First-principles data

r2SCAN gives AuLu<sub>2</sub>O<sub>2</sub>Br<sub>3</sub> (P-1) an average volume per atom of 24.8 Å³/atom. r2SCAN+U+rVV10 predicts that WCl<sub>3</sub> (R-3) has a magnetic moment per atom of 0.00 μ_B/atom. r2SCAN predicts that Nb<sub>4</sub>CP<sub>3</sub> (P6<sub>3</sub>/mmc) has a calculated E<sub>gap</sub> of 0.00 eV. HSEsol predicts that Cs2AgTaS4 (C2) has a formation energy from the elements of -1.19 eV per atom. r2SCAN+D4 gives ThTe<sub>2</sub>I<sub>2</sub> (C2/m) an average volume per atom of 41.0 Å³/atom. Experimentally, it has a volume of 39.44 Å³/atom (diffraction). r2SCAN+U fit to orders gives MnSeO<sub>4</sub> (Cmcm) a magnon bandwidth from energy mapping of 5 meV, a Curie-Weiss temperature from energy mapping of -50 K, a spin-wave speed c from a spin model fitted to the energies of magnetic orderings of 2.5 km s⁻¹ and a molecular-field Néel point (fit to ordered spin states) of 34 K. r2SCAN gives Fe<sub>2</sub>Cu<sub>2</sub>BaS<sub>5</sub> (Imma) an average volume per atom of 21.2 Å³/atom. r2SCAN predicts that Hf<sub>4</sub>K<sub>2</sub>O<sub>9</sub> (R-3m) has a formation energy from the elements of -3.33 eV per atom. HSE06 gives KCaCO<sub>3</sub>F (P-6m2) a calculated direct band gap of 6.17 eV. r2SCAN gives Cr<sub>5</sub>CoS<sub>8</sub> (P2/m) a magnetic moment per atom of 0.00 μ_B/atom. r2SCAN+rVV10 predicts that InMn<sub>2</sub>O<sub>4</sub> (Imma) has an average volume per atom of 11.9 Å³/atom. r2SCAN+U fit to orders gives CrNa<sub>2</sub>Cl<sub>4</sub> (P2<sub>1</sub>/c) a magnon bandwidth from energy mapping of 2 meV, a Curie-Weiss temperature from energy mapping of -4 K, a spin-wave speed c from a spin model fitted to the energies of magnetic orderings of 0.6 km s⁻¹ and a molecular-field Néel point (fit to ordered spin states) of 10 K. r2SCAN+rVV10 predicts that MnBa<sub>3</sub>O<sub>4</sub> (Pmn2<sub>1</sub>) has a site magnetic moment (max.) of 3.88 Bohr magnetons, a μ_0M_s of 0.00 T and an energetic preference for ferromagnetism over the lowest-lying alternative ordering of -13 meV per magnetic atom. r2SCAN predicts that LiPO<sub>2</sub>F<sub>2</sub> (P4<sub>2</sub>mc) has a high-frequency dielectric constant ε<sub>∞</sub> (r2SCAN) of 1.94. PBEsol predicts that HgPbF<sub>6</sub> (R-3) has a mass density of 6.50 g/cm³. r2SCAN+D4 gives HP<sub>2</sub>O<sub>2</sub>F<sub>3</sub> (P-1) a mass density of 2.13 g/cm³ and a formation energy with respect to competing phases of 77 meV per atom. DD-r2SCANH with spin-orbit coupling gives BeNaAs (P4/nmm) a DD-r²SCANH E<sub>g</sub>(min. direct) − E<sub>g</sub>(fundamental) of 0.05 eV. PBE predicts that Cs2KAs (P213) has a mass density of 3.51 g/cm³ and an atomisation energy per atom of 1.53 eV per atom. r2SCAN gives FeLi<sub>2</sub>S<sub>2</sub> (C2/m) a mass density of 2.89 g/cm³, a formation energy with respect to competing phases of 121 meV per atom and an atomisation energy per atom of 3.75 eV per atom. a learned potential, which relaxed it where DFT didn't gives Rb2ReO4 (P-42m) a MLIP-relaxed volume of 26.17 Å³/atom, a formation energy after relaxation with a machine-learned potential only of -1.755 eV per atom and an energy above hull (E<sub>hull</sub>) from relaxation with only a machine learning interatomic potential of 129 meV per atom. r2SCAN predicts that CoNb (Pm-3m) has a mass density of 8.62 g/cm³, a formation energy with respect to competing phases of -44 meV per atom, an atomisation energy per atom of 5.71 eV per atom and a N(E<sub>F</sub>) of 0.37 per eV per atom. r2SCAN+D4 gives CH<sub>2</sub>I<sub>2</sub> (Fmm2) a mass density of 3.95 g/cm³ and a formation energy with respect to competing phases of 201 meV per atom. r2SCAN+U predicts that V<sub>2</sub>LaOF<sub>5</sub> (P4/mmm) has a site magnetic moment (max.) of 2.20 Bohr magnetons, a μ_0M_s of 0.00 T and an energetic preference for ferromagnetism over the lowest-lying alternative ordering of -163 meV per magnetic atom. r2SCAN gives MoTi<sub>2</sub>B<sub>4</sub> (Imm2) a magnetic moment per atom of 0.00 μ_B/atom. HSE06 predicts that LiF (P-6m2) has a calculated direct band gap of 11.35 eV, a mass density of 2.66 g/cm³ and a formation energy with respect to competing phases of 30 meV per atom. As measured, LiF (Fm-3m) has a band gap of 13.6 eV (direct, at zone centre). As measured, LiF (halite type, Fm-3m) has a density of 2.638 g/cm³ (X-ray density). HSE06 predicts that SrGa2As2 (P2/m) has a calculated direct band gap of 0.82 eV. r2SCAN gives Mg<sub>3</sub>SbN (Pm-3m) a bulk modulus B<sub>0</sub> of 86 GPa. r2SCAN gives Ag2SrTa2O7 (C2/m) a mass density of 7.58 g/cm³, a formation energy with respect to competing phases of 28 meV per atom and an atomisation energy per atom of 6.09 eV per atom. r2SCAN+rVV10 gives PdBa<sub>2</sub>O<sub>2</sub>Cl<sub>2</sub> (I4/mmm) a shear elastic modulus of 33 GPa and a modulus of elasticity of 86 GPa. HSE06 gives C2Cl4F2 (C2/m) a calculated direct band gap of 6.64 eV. r2SCAN+rVV10 predicts that Mn<sub>2</sub>Li<sub>2</sub>OSe<sub>2</sub> (I4/mmm) has a mass density of 4.32 g/cm³, a formation energy with respect to competing phases of 66 meV per atom and an atomisation energy per atom of 3.99 eV per atom. r2SCAN predicts that SnRhMgLu (F-43m) has a mass density of 9.36 g/cm³, a formation energy with respect to competing phases of 133 meV per atom and an atomisation energy per atom of 4.26 eV per atom.